DFT results

1. Al2NbMo (space group No. 123): DFT (PBEsol) (remark: doubtful: the cell is unstable against strain in DFT) second-order elastic constant C11 173.5 GPa, second-order elastic constant C12 236.0 GPa, second-order elastic constant C13 113.8 GPa, second-order elastic constant C33 260.1 GPa, second-order elastic constant C44 105.0 GPa
2. Ga2Sc2AlN5 (space group R3m), at 3 GPa: DFT (PBEsol) lowest zone-center optical phonon frequency (negative if imaginary) 104.8 cm⁻¹, average electronic part of the relative permittivity 9.035, orientationally averaged refractive index in the long-wavelength limit 3.006
3. MgSnPAs (space group I212121): rMS-RPBEl hole conductivity effective mass (directional harmonic mean) 0.263 m_0
4. gamma′-tetranickel nitride, (001) plane strained biaxially by -2.4%: PET-OMat-S (machine-learned potential) E(ε) − E(0) 14.61 meV per atom, mean in-plane normal stress in the tension-positive convention -9.987 GPa
5. InBiBa2S5 (space group No. 36): rev-vdW-DF2 computed band gap E_g 1.4 eV [measured: band gap = 1.55 eV (UV-vis-NIR optical absorption)]
6. Mo2Ru (space group Fd-3m): HSE12s computed band gap E_g 0.0 eV
7. BiAuCsRb (space group No. 40): DD-r2SCANH computed band gap E_g 1.7 eV
8. CdZnTe2 (space group Pmm2), +2% biaxial strain in the (001) plane, other dimensions held: RS-DDH computed band gap E_g 1.5 eV